[B3LYP] rhombohedral bismuth selenide (remark: it relaxed far from the starting structure): heat of formation = -0.4 eV per atom [expt.: formation enthalpy = -139 kJ/mol (at 298 K, by electromotive force measurements)]